Relaxed structures from a DFT study of interstitial Mn in InSe (R3m)

They can include metastable forms and reference structures, such as a clean host or a free molecule. Learned potentials proposed many of the starting structures, and made any amorphous part.

A periodic cell (24 In, 1 Mn and 24 Se atoms, charge +2, atomic moments summing to 4.6 μB), relaxed in r2SCAN+rVV10 with forces of up to 0.12 eV/Å left:
49
Lattice="-8.0384 2.3205 -8.4174 -2.0096 -8.1217 -8.4174 -10.048 1.1602 8.4174" pbc="T T T"
In -10.043 -5.797 -14.075
Se -10.118 -3.529 -12.71
Se -10.063 -5.855 -9.784
Se -5.982 -5.828 -9.764
Se -12.105 -2.322 -9.784
Se -8.047 -2.334 -9.793
In -8.035 -4.673 -8.572
In -10.067 -1.147 -8.583
In -12.065 -4.656 -8.548
In -6.074 -1.194 -8.469
In -16.098 -4.695 -8.448
In -12.085 -4.673 -5.778
In -7.989 -4.68 -5.797
In -10.042 -1.099 -5.808
In -16.069 -4.638 -5.652
In -4.01 -4.647 -5.659
In -5.975 -1.131 -5.665
In -14.118 -1.132 -5.631
In -18.089 -1.162 -5.313
Se -11.97 -2.355 -4.454
Se -8.109 -2.367 -4.461
Se -14.036 -5.785 -4.407
Se -6.043 -5.789 -4.406
Se -10.028 -5.731 -4.439
Se -4.013 -2.326 -4.385
Se -10.032 1.126 -4.401
Se -14.039 1.166 -4.35
Se -6.022 1.16 -4.379
Se -16 -2.37 -4.279
Mn -10.021 -3.429 -2.854
Se -2.004 -1.113 -1.358
Se -12.085 2.306 -1.352
Se -14.086 -1.156 -1.325
Se -6.015 -1.156 -1.298
Se -16.078 2.292 -1.321
Se -11.934 -4.573 -1.221
Se -8.134 -4.581 -1.191
Se -10.045 -1.272 -1.189
In -14.088 -3.451 -0.039
In -5.987 -3.452 -0.024
In -12.121 0.011 -0.033
In -7.987 0.012 -0.015
In -3.992 0.007 -0.025
In -18.07 3.438 -0.041
In -10.05 -3.485 0.351
In -8.035 -0.059 2.792
In -12.053 0.005 2.764
In -3.998 0.001 2.761
Se -10.053 -1.076 4.14

A periodic cell (24 In, 1 Mn and 24 Se atoms, charge +2, net moment 5 μB), relaxed in HSE06:
49
Lattice="-8.0384 2.3205 -8.4174 -2.0096 -8.1217 -8.4174 -10.048 1.1602 8.4174" pbc="T T T"
In -10.03 -5.8 -14.078
Se -10.056 -3.471 -12.838
Se -6.044 -5.853 -9.773
Se -10.079 -5.819 -9.754
Se -8.083 -2.318 -9.773
Se -12.154 -2.262 -9.578
In -8.048 -4.655 -8.553
In -16.061 -4.69 -8.452
In -12.083 -4.701 -8.445
In -10.003 -1.13 -8.44
In -14.073 -1.167 -8.056
In -8.075 -4.679 -5.788
In -3.961 -4.685 -5.804
In -6.02 -1.09 -5.815
In -16.071 -4.637 -5.656
In -12.047 -4.635 -5.651
In -10.103 -1.132 -5.632
In -12.058 2.26 -5.627
In -14.072 -1.163 -5.308
Se -6.011 -5.725 -4.469
Se -7.947 -2.359 -4.487
Se -4.089 -2.369 -4.494
Se -14.057 -5.8 -4.395
Se -10.019 -5.79 -4.419
Se -6.015 1.132 -4.416
Se -10.023 1.166 -4.366
Se -16.15 -2.369 -4.304
Se -11.983 -2.369 -4.287
Se -14.071 1.244 -4.285
Mn -6.003 -3.433 -2.857
Se -14.072 -1.172 -1.364
Se -12.012 -4.663 -1.337
Se -10.074 -1.158 -1.308
Se -1.99 -1.155 -1.283
Se -12.063 2.293 -1.311
Se -16.068 2.365 -1.345
Se -7.917 -4.579 -1.19
Se -6.025 -1.271 -1.156
In -14.064 -3.511 -0.156
In -16.092 0.013 -0.166
In -12.026 -6.951 -0.027
In -10.072 -3.452 -0.034
In -12.104 -0.028 -0.05
In -8.107 0.009 -0.029
In -3.962 0.015 -0.014
In -10.038 -3.483 2.759
In -11.996 0.031 2.751
In -8.029 0.003 2.765
Se -10.036 -1.163 4.023

A periodic cell (24 In, 1 Mn and 24 Se atoms, charge +1, net moment 4 μB), relaxed in HSE06 with forces of up to 0.19 eV/Å left:
49
Lattice="-8.0384 2.3205 -8.4174 -2.0096 -8.1217 -8.4174 -10.048 1.1602 8.4174" pbc="T T T"
In -10.047 -5.804 -14.06
Se -10.115 -3.53 -12.727
Se -10.071 -5.94 -9.746
Se -6.016 -5.826 -9.706
Se -12.111 -2.364 -9.739
Se -8.063 -2.378 -9.745
In -10.079 -1.165 -8.579
In -16.105 -4.672 -8.458
In -12.047 -4.715 -8.534
In -8.096 -4.727 -8.515
In -6.1 -1.198 -8.452
In -4.062 -4.629 -8.415
In -8.043 2.268 -8.434
In -12.061 -4.722 -5.765
In -10.054 -1.107 -5.815
In -8.051 -4.711 -5.737
In -16.07 -4.63 -5.671
In -14.178 -1.069 -5.706
In -5.977 -1.13 -5.658
In -4.032 -4.659 -5.63
In -18.096 -1.141 -5.369
Se -12.036 -2.357 -4.557
Se -8.099 -2.339 -4.491
Se -14.056 -5.806 -4.438
Se -6.063 -5.817 -4.407
Se -4.015 -2.328 -4.387
Se -10.047 1.122 -4.426
Se -6.01 1.164 -4.396
Se -10.06 -5.558 -4.255
Se -16.015 -2.355 -4.336
Se -14.038 1.127 -4.339
Mn -10.176 -3.262 -2.918
Se -5.954 -1.171 -1.387
Se -10.134 -1.283 -1.258
Se -14.133 -1.18 -1.292
Se -2.005 -1.133 -1.336
Se -16.095 2.291 -1.29
Se -12.097 2.286 -1.317
Se -11.993 -4.599 -1.167
Se -8.146 -4.587 -1.212
In -6.031 -3.432 -0.074
In -7.989 -0.156 0.002
In -12.156 -0.017 -0.023
In -4.016 -0.021 -0.027
In -10.045 -3.466 0.3
In -12.031 -0.032 2.774
In -4.041 -0.026 2.762
In -7.976 0.086 2.815
Se -10.022 -1.088 4.106

A periodic cell (24 In, 1 Mn and 24 Se atoms, net moment 5 μB), relaxed in HSE06:
49
Lattice="-8.0384 2.3205 -8.4174 -2.0096 -8.1217 -8.4174 -10.048 1.1602 8.4174" pbc="T T T"
In -9.976 -5.765 -14.05
Se -9.926 -3.455 -12.776
Se -12.071 -2.318 -9.764
Se -10.034 -5.785 -9.654
Se -6.068 -5.767 -9.583
Se -8.057 -2.36 -9.561
In -16.143 -4.71 -8.514
In -12.082 -4.6 -8.476
In -8.098 -4.67 -8.265
In -4.04 -4.719 -8.274
In -6.129 -1.128 -8.26
In -10.534 -0.939 -8.152
In -13.077 -0.597 -6.258
In -16.042 -4.663 -5.738
In -12.016 -4.563 -5.697
In -7.995 -4.646 -5.491
In -3.947 -4.603 -5.505
In -9.81 -1.209 -5.503
In -5.952 -1.133 -5.493
Se -15.832 -2.201 -4.856
Se -13.991 1.167 -4.456
Se -14.021 -5.761 -4.449
Se -10.074 -5.834 -4.407
Se -11.999 -2.268 -4.442
Se -9.951 1.2 -4.365
Se -3.884 -2.258 -4.327
Se -5.952 1.233 -4.343
Se -5.944 -5.679 -4.185
Se -7.86 -2.367 -4.179
Mn -16.195 -2.355 -2.401
Se -8.273 -4.794 -1.48
Se -12.175 -4.657 -1.277
Se -10.059 -1.17 -1.345
Se -2.02 -1.156 -1.255
Se -6.034 -1.142 -1.346
Se -16.159 2.225 -1.282
Se -12.066 2.305 -1.327
Se -14.154 -1.193 -1.121
In -6.292 -3.621 -0.189
In -10.119 -3.512 -0.109
In -8.028 -0.028 -0.066
In -11.977 0.035 -0.032
In -0.024 -0.011 0.004
In -4.08 -0.41 0.211
In -10.019 -3.455 2.666
In -7.959 -0.017 2.712
In -11.977 0.029 2.756
In -3.93 0.179 2.907
Se -9.979 -1.17 3.974

A periodic cell (24 In, 1 Mn and 24 Se atoms, charge -1, net moment 4 μB), relaxed in HSE06:
49
Lattice="-8.0384 2.3205 -8.4174 -2.0096 -8.1217 -8.4174 -10.048 1.1602 8.4174" pbc="T T T"
In -10.036 -5.703 -14.05
Se -10.001 -3.391 -12.831
Se -10.043 -5.585 -9.872
Se -12.037 -2.291 -9.699
Se -8.021 -2.279 -9.657
Se -6.066 -5.78 -9.644
In -2.093 -8.017 -8.405
In -11.987 -4.581 -8.41
In -8.085 -4.617 -8.415
In -15.982 -4.549 -8.369
In -6.023 -1.198 -8.367
In -10.059 -1.137 -8.414
In -3.978 -4.597 -5.657
In -16.054 -4.628 -5.604
In -12 -4.624 -5.623
In -8.066 -4.646 -5.624
In -14.165 -1.053 -5.599
In -10.085 -1.127 -5.633
In -6.051 -1.13 -5.606
Se -14.032 -5.786 -4.399
Se -6.001 -5.729 -4.392
Se -12.086 -2.289 -4.411
Se -8.056 -2.285 -4.398
Se -4.013 -2.271 -4.423
Se -10.019 1.217 -4.417
Se -6.035 1.198 -4.398
Se -16.07 -2.362 -4.312
Se -10.026 -5.545 -4.183
Se -13.806 1.119 -4.045
Se -12.134 -4.638 -1.365
Se -10.123 -1.186 -1.416
Se -5.991 -1.144 -1.351
Se -8.007 -4.578 -1.196
Se -14.063 -1.134 -1.217
Se -2.048 -1.118 -1.217
Se -12.01 2.359 -1.201
Se -16.06 2.369 -1.118
In -8.091 0.181 -0.237
In -14.071 -3.485 -0.014
In -10.118 -3.452 -0.03
In -5.986 -3.388 0.038
In -11.984 -0.01 -0.01
In -4.098 0.014 0.031
In -8.058 -1.053 2.223
In -9.901 -3.376 2.756
In -11.988 0.019 2.784
In -4.068 0.045 2.83
Se -10.26 -1.18 4.336
Mn -8.014 0.08 4.661

A periodic cell (24 In, 1 Mn and 24 Se atoms, charge +3), relaxed in HSE06 with forces of up to 0.13 eV/Å left:
49
Lattice="-8.0384 2.3205 -8.4174 -2.0096 -8.1217 -8.4174 -10.048 1.1602 8.4174" pbc="T T T"
In -10.084 -5.845 -13.987
Se -10.045 -3.53 -12.724
Se -10.052 -5.813 -9.681
Se -6.011 -5.81 -9.69
Se -12.069 -2.345 -9.674
Se -8.026 -2.317 -9.7
In -12.077 -4.684 -8.45
In -16.056 -4.662 -8.441
In -19.972 -4.581 -8.355
In -8.032 -4.644 -8.448
In -10.049 -1.344 -8.354
In -14.068 -1.173 -8.4
In -7.97 -4.617 -5.663
In -16.186 -4.661 -5.633
In -11.951 -4.679 -5.644
In -3.95 -4.719 -5.634
In -18.141 -1.261 -5.638
In -14.068 -1.178 -5.626
In -10.04 -1.201 -5.563
In -6.066 -1.076 -5.635
In -12.088 2.32 -5.565
Se -14.059 -6.013 -4.436
Se -5.984 -5.77 -4.357
Se -12.073 -2.387 -4.361
Se -16.088 -2.344 -4.37
Se -3.825 -2.224 -4.439
Se -9.966 -5.778 -4.345
Se -7.975 -2.331 -4.349
Se -14.112 1.139 -4.343
Se -10.083 1.128 -4.347
Se -6.054 1.159 -4.286
Se -14.184 -1.236 -1.41
Se -9.969 -1.219 -1.398
Se -12.065 2.418 -1.412
Se -12.058 -4.647 -1.263
Se -6.046 -1.185 -1.268
Se -16.071 2.312 -1.266
Se -8.045 -4.653 -1.228
Se -2.016 -1.182 -1.061
In -12.085 -0.012 -0.542
In -14.063 -3.476 -0.02
In -10.05 -3.464 -0.025
In -16.067 -0.01 -0.023
In -8.063 -0.013 -0.034
In -4.173 0.063 0.06
In -12.086 0.003 2.218
In -7.978 0.082 2.769
Se -10.223 -1.063 3.924
Mn -12.024 -0.007 5.013

A periodic cell (24 In, 1 Mn and 24 Se atoms, charge +3, net moment 4 μB), relaxed in HSE06 with forces of up to 0.20 eV/Å left:
49
Lattice="-8.0384 2.3205 -8.4174 -2.0096 -8.1217 -8.4174 -10.048 1.1602 8.4174" pbc="T T T"
In -10.026 -5.795 -13.922
Se -10.046 -3.456 -12.717
Se -10.027 -5.802 -9.718
Se -6.028 -5.837 -9.693
Se -12.047 -2.323 -9.674
Se -8.06 -2.32 -9.69
In -16.074 -4.667 -8.476
In -12.051 -4.673 -8.482
In -8.027 -4.648 -8.448
In -14.06 -1.166 -8.42
In -19.906 -4.544 -8.279
In -10.053 -1.377 -8.275
In -16.166 -4.651 -5.675
In -3.99 -4.742 -5.671
In -11.963 -4.629 -5.684
In -18.125 -1.257 -5.68
In -6.089 -1.107 -5.666
In -7.998 -4.625 -5.645
In -14.079 -1.181 -5.627
In -10.048 -1.242 -5.503
In -12.111 2.339 -5.507
Se -14.054 -5.92 -4.591
Se -3.918 -2.282 -4.597
Se -10.011 -5.798 -4.383
Se -16.1 -2.352 -4.396
Se -10.064 1.13 -4.372
Se -6.009 -5.751 -4.334
Se -12.112 -2.379 -4.331
Se -7.969 -2.348 -4.324
Se -14.129 1.121 -4.336
Se -6.001 1.127 -4.303
Mn -1.994 -1.173 -3.225
Se -14.183 -1.232 -1.389
Se -9.96 -1.22 -1.416
Se -12.056 2.412 -1.413
Se -12.059 -4.679 -1.296
Se -8.027 -4.648 -1.251
Se -6.018 -1.167 -1.26
Se -16.098 2.324 -1.299
Se -2.002 -1.165 -0.74
In -12.069 -0.015 -0.513
In -10.059 -3.483 -0.063
In -8.055 0.003 -0.066
In -14.06 -3.509 -0.05
In -16.094 0.009 -0.047
In -4.202 0.088 0.139
In -12.055 -0.014 2.229
In -7.973 0.054 2.733
Se -10.132 -1.122 3.828

A periodic cell (24 In, 1 Mn and 24 Se atoms, charge +3, net moment 4 μB), relaxed in HSE06:
49
Lattice="-8.0384 2.3205 -8.4174 -2.0096 -8.1217 -8.4174 -10.048 1.1602 8.4174" pbc="T T T"
In -10.026 -5.806 -14.079
Se -10.055 -3.478 -12.853
Se -6.043 -5.846 -9.768
Se -8.08 -2.319 -9.762
Se -10.079 -5.812 -9.747
Se -12.151 -2.26 -9.584
In -8.047 -4.655 -8.551
In -16.049 -4.685 -8.457
In -12.084 -4.691 -8.451
In -10.007 -1.13 -8.445
In -14.063 -1.153 -8.065
In -8.069 -4.681 -5.775
In -3.97 -4.684 -5.792
In -6.014 -1.103 -5.808
In -16.065 -4.635 -5.654
In -12.057 -4.638 -5.649
In -10.108 -1.134 -5.629
In -12.059 2.255 -5.624
In -14.067 -1.159 -5.312
Se -6.012 -5.738 -4.461
Se -7.954 -2.359 -4.487
Se -4.086 -2.373 -4.481
Se -14.063 -5.801 -4.39
Se -10.027 -5.792 -4.429
Se -6.013 1.129 -4.43
Se -10.019 1.164 -4.371
Se -16.142 -2.367 -4.311
Se -11.987 -2.373 -4.291
Se -14.076 1.241 -4.288
Mn -6.027 -3.433 -2.858
Se -14.071 -1.173 -1.354
Se -12.009 -4.661 -1.326
Se -1.994 -1.155 -1.281
Se -10.074 -1.147 -1.305
Se -12.055 2.287 -1.306
Se -16.061 2.369 -1.338
Se -7.916 -4.572 -1.188
Se -6.025 -1.26 -1.168
In -14.066 -3.509 -0.154
In -16.089 0.014 -0.168
In -12.03 -6.956 -0.039
In -10.068 -3.443 -0.043
In -12.105 -0.029 -0.046
In -8.102 0.012 -0.038
In -3.967 0.019 -0.018
In -10.033 -3.491 2.759
In -12.002 0.03 2.763
In -8.032 0.001 2.765
Se -10.038 -1.174 4.013

A periodic cell (24 In, 1 Mn and 24 Se atoms, charge +2, net moment 5 μB), relaxed in DD-RSH-CAM with forces of up to 0.10 eV/Å left:
49
Lattice="-8.0384 2.3205 -8.4174 -2.0096 -8.1217 -8.4174 -10.048 1.1602 8.4174" pbc="T T T"
In -10.03 -5.8 -14.068
Se -10.056 -3.471 -12.826
Se -6.044 -5.853 -9.786
Se -10.079 -5.819 -9.766
Se -8.084 -2.318 -9.786
Se -12.151 -2.265 -9.571
In -8.048 -4.654 -8.566
In -16.062 -4.696 -8.457
In -12.082 -4.707 -8.45
In -9.999 -1.126 -8.449
In -14.073 -1.167 -8.049
In -8.08 -4.681 -5.786
In -3.956 -4.687 -5.803
In -6.02 -1.086 -5.813
In -16.071 -4.638 -5.645
In -12.046 -4.636 -5.64
In -10.111 -1.127 -5.627
In -12.057 2.25 -5.621
In -14.073 -1.164 -5.289
Se -6.011 -5.734 -4.477
Se -7.955 -2.354 -4.495
Se -4.078 -2.364 -4.503
Se -14.056 -5.799 -4.383
Se -10.018 -5.79 -4.407
Se -6.015 1.132 -4.405
Se -10.022 1.166 -4.353
Se -16.152 -2.37 -4.291
Se -11.982 -2.371 -4.274
Se -14.072 1.245 -4.272
Mn -6.003 -3.434 -2.86
Se -14.072 -1.172 -1.376
Se -16.07 2.365 -1.357
Se -12.013 -4.663 -1.348
Se -10.074 -1.158 -1.32
Se -1.989 -1.153 -1.296
Se -12.063 2.294 -1.322
Se -7.921 -4.582 -1.183
Se -6.026 -1.266 -1.147
In -14.064 -3.511 -0.169
In -16.092 0.013 -0.179
In -12.103 -0.028 -0.062
In -12.027 -6.951 -0.035
In -10.078 -3.449 -0.04
In -8.112 0.013 -0.034
In -3.957 0.018 -0.023
In -10.039 -3.482 2.77
In -11.986 0.036 2.755
In -8.029 0.004 2.777
Se -10.035 -1.163 4.035

A periodic cell (24 In, 1 Mn and 24 Se atoms, charge +1, net moment 4 μB), relaxed in DD-RSH-CAM with forces of up to 0.12 eV/Å left:
49
Lattice="-8.0384 2.3205 -8.4174 -2.0096 -8.1217 -8.4174 -10.048 1.1602 8.4174" pbc="T T T"
In -10.058 -5.809 -14.048
Se -10.128 -3.542 -12.706
Se -8.065 -2.38 -9.752
Se -10.069 -5.975 -9.736
Se -6.01 -5.832 -9.72
Se -12.121 -2.376 -9.75
In -10.089 -1.159 -8.607
In -16.112 -4.673 -8.458
In -12.052 -4.731 -8.55
In -8.091 -4.735 -8.531
In -6.09 -1.202 -8.47
In -4.075 -4.624 -8.41
In -8.032 2.277 -8.436
In -12.071 -4.712 -5.771
In -10.052 -1.094 -5.833
In -8.062 -4.71 -5.742
In -16.069 -4.63 -5.655
In -14.189 -1.055 -5.712
In -5.97 -1.118 -5.661
In -4.039 -4.659 -5.61
In -18.101 -1.145 -5.324
Se -12.04 -2.34 -4.582
Se -8.087 -2.327 -4.516
Se -14.05 -5.795 -4.421
Se -6.081 -5.809 -4.398
Se -4.021 -2.323 -4.378
Se -10.056 1.113 -4.412
Se -6.015 1.17 -4.387
Se -10.076 -5.585 -4.282
Se -16.004 -2.354 -4.322
Se -14.038 1.137 -4.331
Mn -10.165 -3.294 -2.917
Se -5.937 -1.173 -1.435
Se -14.12 -1.184 -1.305
Se -1.992 -1.117 -1.344
Se -16.095 2.29 -1.301
Se -12.115 2.287 -1.329
Se -8.145 -4.583 -1.194
Se -10.136 -1.271 -1.218
Se -11.993 -4.58 -1.137
In -6.028 -3.414 -0.083
In -7.949 -0.203 -0.01
In -12.166 -0.004 -0.02
In -4.016 -0.024 -0.04
In -10.028 -3.456 0.341
In -12.036 -0.019 2.79
In -7.968 0.046 2.797
In -4.038 -0.018 2.77
Se -10.017 -1.072 4.113

A periodic cell (24 In, 1 Mn and 24 Se atoms, net moment 5 μB), relaxed in DD-RSH-CAM:
49
Lattice="-8.0384 2.3205 -8.4174 -2.0096 -8.1217 -8.4174 -10.048 1.1602 8.4174" pbc="T T T"
In -9.978 -5.771 -14.043
Se -9.916 -3.465 -12.761
Se -12.063 -2.317 -9.772
Se -10.025 -5.781 -9.66
Se -6.065 -5.774 -9.566
Se -8.056 -2.355 -9.556
In -16.147 -4.724 -8.544
In -12.074 -4.599 -8.485
In -8.093 -4.664 -8.263
In -4.038 -4.723 -8.261
In -6.129 -1.128 -8.257
In -10.539 -0.936 -8.144
In -13.103 -0.613 -6.248
In -16.045 -4.68 -5.756
In -12.026 -4.566 -5.687
In -7.994 -4.648 -5.476
In -3.943 -4.61 -5.479
In -9.812 -1.206 -5.483
In -5.962 -1.127 -5.476
Se -15.829 -2.196 -4.939
Se -14.034 -5.755 -4.433
Se -10.08 -5.833 -4.4
Se -12.003 -2.268 -4.432
Se -13.994 1.158 -4.443
Se -3.884 -2.251 -4.326
Se -9.953 1.202 -4.348
Se -5.947 1.244 -4.333
Se -5.946 -5.682 -4.166
Se -7.864 -2.37 -4.16
Mn -16.183 -2.354 -2.455
Se -8.274 -4.788 -1.483
Se -10.055 -1.16 -1.357
Se -6.029 -1.132 -1.354
Se -12.191 -4.655 -1.295
Se -2.013 -1.159 -1.253
Se -16.168 2.213 -1.301
Se -12.054 2.305 -1.339
Se -14.138 -1.191 -1.098
In -6.28 -3.612 -0.219
In -10.137 -3.505 -0.135
In -8.025 -0.024 -0.071
In -11.967 0.042 -0.034
In -0.019 -0.006 -0.008
In -4.074 -0.416 0.215
In -10.042 -3.447 2.652
In -7.961 -0.022 2.725
In -11.967 0.037 2.769
In -3.933 0.176 2.925
Se -9.977 -1.179 3.988

A periodic cell (24 In, 1 Mn and 24 Se atoms, charge -1, net moment 4 μB), relaxed in DD-RSH-CAM:
49
Lattice="-8.0384 2.3205 -8.4174 -2.0096 -8.1217 -8.4174 -10.048 1.1602 8.4174" pbc="T T T"
In -9.995 -5.697 -14.047
Se -9.967 -3.373 -12.836
Se -10.064 -5.528 -9.933
Se -8.058 -2.265 -9.653
Se -12.083 -2.246 -9.661
Se -6.096 -5.797 -9.633
In -2.119 -8.018 -8.416
In -4.053 -4.669 -8.416
In -11.988 -4.559 -8.418
In -8.117 -4.618 -8.422
In -15.99 -4.525 -8.356
In -10.084 -1.127 -8.384
In -6.061 -1.205 -8.348
In -11.957 -4.689 -5.626
In -8.047 -4.654 -5.605
In -16.023 -4.599 -5.579
In -3.98 -4.608 -5.628
In -10.059 -1.147 -5.587
In -6.025 -1.118 -5.57
In -14.098 -1.02 -5.535
In -12.105 2.33 -5.527
Se -14.013 -5.808 -4.407
Se -5.993 -5.742 -4.355
Se -12.053 -2.363 -4.401
Se -8.018 -2.297 -4.365
Se -3.977 -2.272 -4.412
Se -9.96 1.217 -4.405
Se -6.001 1.219 -4.373
Se -16.074 -2.311 -4.328
Se -9.989 -5.589 -4.155
Se -13.604 0.991 -3.865
Se -10.242 -1.221 -1.582
Se -12.174 -4.648 -1.384
Se -6.108 -1.085 -1.273
Se -8.013 -4.56 -1.201
Se -14.131 -1.171 -1.217
Se -2.099 -1.115 -1.196
Se -12.017 2.382 -1.189
Se -16.065 2.365 -1.099
In -8.345 0.248 -0.338
In -10.151 -3.425 -0.103
In -12.026 -0.031 -0.081
In -6.04 -3.343 0.084
In -4.161 0.017 0.07
In -8.025 -1.039 2.062
In -9.912 -3.375 2.697
In -11.981 0.02 2.731
Se -10.132 -1.13 4.196
Mn -7.771 0.021 4.667

A periodic cell (24 In, 1 Mn and 24 Se atoms, charge +3), relaxed in DD-RSH-CAM with forces of up to 0.15 eV/Å left:
49
Lattice="-8.0384 2.3205 -8.4174 -2.0096 -8.1217 -8.4174 -10.048 1.1602 8.4174" pbc="T T T"
In -10.066 -5.829 -13.964
Se -10.047 -3.507 -12.72
Se -10.041 -5.807 -9.687
Se -6.017 -5.831 -9.715
Se -12.064 -2.33 -9.693
Se -8.043 -2.321 -9.714
In -16.07 -4.653 -8.454
In -12.065 -4.668 -8.461
In -8.018 -4.646 -8.458
In -14.062 -1.166 -8.413
In -19.946 -4.566 -8.345
In -10.05 -1.362 -8.342
In -7.992 -4.623 -5.65
In -16.175 -4.652 -5.637
In -11.949 -4.653 -5.646
In -3.973 -4.737 -5.639
In -18.13 -1.254 -5.637
In -14.073 -1.183 -5.621
In -6.081 -1.095 -5.638
In -10.043 -1.212 -5.54
In -12.09 2.321 -5.545
Se -14.057 -5.942 -4.482
Se -3.884 -2.265 -4.496
Se -5.999 -5.767 -4.35
Se -16.097 -2.349 -4.37
Se -10.073 1.129 -4.354
Se -9.99 -5.789 -4.34
Se -12.08 -2.381 -4.346
Se -7.979 -2.338 -4.337
Se -14.115 1.135 -4.342
Se -6.037 1.146 -4.295
Se -14.183 -1.233 -1.39
Se -9.961 -1.221 -1.393
Se -12.064 2.421 -1.397
Se -12.061 -4.65 -1.279
Se -6.03 -1.182 -1.285
Se -16.078 2.313 -1.285
Se -8.031 -4.646 -1.248
Se -2.007 -1.179 -0.989
In -12.075 -0.012 -0.531
In -14.074 -3.497 -0.034
In -10.046 -3.478 -0.037
In -16.089 -0.004 -0.033
In -8.047 -0.009 -0.045
In -4.186 0.071 0.07
In -12.063 -0.009 2.247
In -7.976 0.072 2.77
Se -10.165 -1.097 3.925
Mn -12.043 0.004 5.062

A periodic cell (24 In, 1 Mn and 24 Se atoms, charge +3, net moment 4 μB), relaxed in DD-RSH-CAM with forces of up to 0.14 eV/Å left:
49
Lattice="-8.0384 2.3205 -8.4174 -2.0096 -8.1217 -8.4174 -10.048 1.1602 8.4174" pbc="T T T"
In -10.009 -5.792 -13.888
Se -10.049 -3.447 -12.702
Se -10.03 -5.802 -9.737
Se -6.031 -5.837 -9.706
Se -12.043 -2.303 -9.688
Se -8.063 -2.316 -9.707
In -16.071 -4.666 -8.499
In -12.052 -4.663 -8.504
In -8.031 -4.645 -8.464
In -14.066 -1.17 -8.429
In -19.89 -4.529 -8.263
In -10.048 -1.404 -8.256
In -16.169 -4.655 -5.678
In -3.99 -4.743 -5.667
In -11.964 -4.634 -5.687
In -18.13 -1.259 -5.682
In -6.095 -1.104 -5.664
In -7.986 -4.624 -5.639
In -14.075 -1.179 -5.617
In -10.051 -1.246 -5.469
In -12.124 2.339 -5.473
Se -14.056 -5.929 -4.611
Se -3.913 -2.274 -4.62
Se -10.006 -5.794 -4.383
Se -16.102 -2.354 -4.4
Se -10.061 1.138 -4.358
Se -6.001 -5.749 -4.315
Se -12.118 -2.395 -4.317
Se -7.964 -2.35 -4.309
Se -14.148 1.12 -4.316
Se -5.986 1.119 -4.282
Mn -1.999 -1.174 -3.16
Se -14.193 -1.24 -1.407
Se -9.96 -1.219 -1.438
Se -12.052 2.411 -1.434
Se -12.056 -4.687 -1.314
Se -8.027 -4.648 -1.276
Se -6 -1.172 -1.269
Se -16.108 2.331 -1.312
Se -2.004 -1.171 -0.659
In -12.075 -0.019 -0.533
In -14.057 -3.516 -0.065
In -10.057 -3.482 -0.084
In -16.097 0.012 -0.064
In -8.05 -0.001 -0.088
In -4.22 0.105 0.157
In -12.051 -0.013 2.219
In -7.974 0.058 2.73
Se -10.137 -1.119 3.805

A periodic cell (24 In, 1 Mn and 24 Se atoms, charge +3, net moment 4 μB), relaxed in DD-RSH-CAM with forces of up to 0.11 eV/Å left:
49
Lattice="-8.0384 2.3205 -8.4174 -2.0096 -8.1217 -8.4174 -10.048 1.1602 8.4174" pbc="T T T"
In -10.026 -5.807 -14.068
Se -10.055 -3.479 -12.84
Se -10.079 -5.812 -9.761
Se -6.043 -5.846 -9.781
Se -8.081 -2.319 -9.776
Se -12.147 -2.264 -9.578
In -8.047 -4.655 -8.564
In -16.05 -4.691 -8.462
In -12.083 -4.697 -8.456
In -10.003 -1.127 -8.454
In -14.063 -1.154 -8.059
In -8.074 -4.683 -5.774
In -3.965 -4.686 -5.79
In -6.014 -1.099 -5.806
In -16.065 -4.637 -5.642
In -12.057 -4.638 -5.637
In -10.117 -1.129 -5.624
In -12.059 2.244 -5.618
In -14.067 -1.16 -5.293
Se -6.013 -5.748 -4.469
Se -7.964 -2.353 -4.495
Se -4.074 -2.366 -4.49
Se -14.061 -5.8 -4.377
Se -10.026 -5.792 -4.416
Se -6.014 1.128 -4.418
Se -10.018 1.164 -4.357
Se -16.145 -2.369 -4.298
Se -11.986 -2.375 -4.277
Se -14.077 1.242 -4.274
Mn -6.027 -3.433 -2.862
Se -14.07 -1.173 -1.367
Se -12.01 -4.662 -1.338
Se -1.992 -1.153 -1.295
Se -10.073 -1.147 -1.318
Se -12.055 2.288 -1.318
Se -16.062 2.369 -1.35
Se -7.921 -4.574 -1.18
Se -6.026 -1.256 -1.159
In -14.066 -3.509 -0.167
In -16.089 0.014 -0.181
In -12.103 -0.028 -0.058
In -12.03 -6.956 -0.048
In -10.075 -3.44 -0.049
In -8.107 0.017 -0.043
In -3.961 0.022 -0.027
In -10.034 -3.49 2.77
In -11.991 0.035 2.767
In -8.032 0.001 2.777
Se -10.036 -1.174 4.027

A periodic cell (24 In and 24 Se atoms), relaxed in DD-RSH-CAM with forces of up to 0.10 eV/Å left:
48
Lattice="-8.0384 2.3205 -8.4174 -2.0096 -8.1217 -8.4174 -10.048 1.1602 8.4174" pbc="T T T"
In -10.046 -5.793 -14.079
Se -10.038 -3.471 -12.831
Se -10.067 -5.787 -9.732
Se -6.05 -5.798 -9.723
Se -12.077 -2.307 -9.715
Se -8.055 -2.312 -9.714
In -16.092 -4.64 -8.463
In -12.077 -4.631 -8.47
In -8.059 -4.636 -8.466
In -10.067 -1.153 -8.456
In -16.076 -4.638 -5.662
In -12.056 -4.635 -5.671
In -8.038 -4.639 -5.667
In -4.013 -4.64 -5.672
In -14.066 -1.158 -5.666
In -10.05 -1.156 -5.655
In -6.028 -1.158 -5.656
Se -14.061 -5.806 -4.421
Se -10.048 -5.797 -4.418
Se -6.023 -5.791 -4.411
Se -16.082 -2.312 -4.417
Se -12.058 -2.321 -4.406
Se -8.037 -2.321 -4.406
Se -4.009 -2.321 -4.417
Se -14.071 1.168 -4.423
Se -10.043 1.166 -4.407
Se -6.027 1.163 -4.406
Se -12.079 -4.644 -1.309
Se -8.05 -4.647 -1.314
Se -14.09 -1.154 -1.311
Se -10.081 -1.154 -1.33
Se -6.039 -1.155 -1.323
Se -2.032 -1.156 -1.299
Se -16.093 2.322 -1.313
Se -12.074 2.33 -1.311
In -14.088 -3.476 -0.055
In -10.062 -3.474 -0.072
In -12.08 0.006 -0.063
In -8.068 0.009 -0.074
In -6.056 -3.469 -0.049
In -16.094 0.003 -0.039
In -4.043 0.005 -0.046
In -10.048 -3.473 2.728
In -12.052 -0.003 2.736
In -8.038 0.012 2.725
In -4.018 0.008 2.753
Se -10.036 -1.155 3.989
In -10.07 1.16 8.373
